How well do first-principles methods describe perovskite SrTaNO2?

Lattice constant c
- calculated, DFT-PBEsol: 8.201 Å
- measured: 8.054 Å (tetragonal perovskite)
- measured: 8.078 Å (powder, X-ray diffraction)

Lattice constant a
- calculated, DFT-PBEsol: 5.595 Å
- measured: 5.702 Å (tetragonal perovskite)
- measured: 5.703 Å (tetragonal perovskite, powder, X-ray Rietveld refinement)

Band gap
- calculated, DFT-r2SCAN: 1.20 eV
- calculated, GW (G0W0 from r2SCAN): 2.16 eV
- calculated, PBE+SOC: 0.83 eV
- calculated, G0W0 with spin-orbit coupling: 2.07 eV
- calculated, DFT-PBE: 0.83 eV
- calculated, WC: 0.80 eV
- calculated, HSE06+D3(BJ): 2.08 eV
- calculated, HSE06@PBE: 2.24 eV
- calculated, DFT-PBEsol: 0.78 eV
- calculated, mBJ: 2.21 eV
- calculated, DFT-HSE06: 2.03 eV
- measured: 2.1 eV (tetragonal perovskite, powder, diffuse reflectance)
- measured: 2.2 eV (optical gap, perovskite, diffuse reflectance)